Computed values

Mg5SeTe4 (No. 119), -3% biaxial strain parallel to (001), zero out-of-plane strain by HSEsol → calculated smallest direct gap 3.074 eV
TiSiO4 (titanium orthosilicate) (No. 65), sheared by +3% between the [010] and [001] axes by hybrid DFT (HSE06) → calculated smallest direct gap 2.652 eV
ThNF (R-3m) by DD-RSH-CAM → calculated smallest direct gap 4.225 eV [observed: band gap = 3.0 eV (approximate experimental value)]
MgBi2O6 (P42/mnm), -0.5% biaxial strain in the (001) plane by CAM-B3LYP → calculated smallest direct gap 4.020 eV [observed: unstrained MgBi2O6 (P42/mnm): optical gap = 1.61 eV (diffuse reflectance)]
SnAs4Se7 (P-3m1) by HISS → calculated smallest direct gap 0.711 eV
ZrPtO4 (No. 109), keeping the TiPtO4 lattice by DFT (r2SCAN) → calculated smallest direct gap 1.889 eV
MgSiAs2 (magnesium silicon arsenide) (No. 8) by BEEF-vdW → calculated smallest direct gap 0.176 eV [observed: MgSiAs2 (I-42d): band gap = 1.83 eV]
HfS2 (hafnium(IV) sulfide) (No. 166), at a pressure of 1.5 GPa by evGW0@PBEsol → calculated smallest direct gap 3.088 eV
rhombohedral bismuth iron oxide, uniaxial strain ε = -1.5% along [0001] by hybrid DFT (HSE06) → calculated smallest direct gap 3.478 eV, largest spin moment on one atom 4.064 μB [observed: unstrained BiFeO3 (R3c): ordered moment = 3.8 μB (for Fe, approximate)]
KSeO2H (No. 11), keeping the KSeO2F lattice by hybrid DFT (HSE06) → calculated smallest direct gap 4.142 eV
Ag4TeSe (No. 99) by HSEsol → calculated smallest direct gap 2.459 eV
InAlS3 (No. 161), uniaxial strain ε = -4.5% along [0001] by optB88-vdW → calculated smallest direct gap 1.803 eV
Ag2WS4 (I-42m), +3% uniaxial strain along [100], other dimensions held by hybrid DFT (HSE06) → calculated smallest direct gap 2.478 eV
Au3TaSSe3 (No. 160), keeping the Ag3TaSSe3 lattice by hybrid DFT (HSE06) → calculated smallest direct gap 1.910 eV
HgZnTe2 (No. 160) by M06-SX → calculated smallest direct gap 0.938 eV
Li2Ga2S3Se (C2) by DFT (r2SCAN) → calculated smallest direct gap 3.351 eV